{"formula": "Li2CoHfF8", "sg": "No. 82", "xc": "PBE+U", "largest single-site spin moment (m_max) [μ_B]": 2.810}
{"formula": "CsMnCl3", "sg": "No. 166", "xc": "PBE", "remark": "not the ground state", "largest single-site spin moment (m_max) [μ_B]": 4.824}
{"formula": "CdCl2-type CoCl2", "sg": "No. 166", "case": "-0.8% uniaxial strain along [11-20]", "xc": "LDA+U", "largest single-site spin moment (m_max) [μ_B]": 2.690, "lab value": "unstrained CoCl2 (rhombohedral, R-3m): ordered moment 3 μB (for Co, neutron diffraction)"}
{"formula": "AgCrS2", "sg": "No. 160", "case": "-4.5% biaxial strain in the (0001) plane", "xc": "PBEsol", "largest single-site spin moment (m_max) [μ_B]": 2.743, "strain energy per atom [meV per atom]": 29.42, "average in-plane stress (tensile positive) [GPa]": -6.080, "lab value": "unstrained AgCrS2 (R3m): ordered moment 2.66 μB (for Cr, 1.5 K, neutron powder diffraction)"}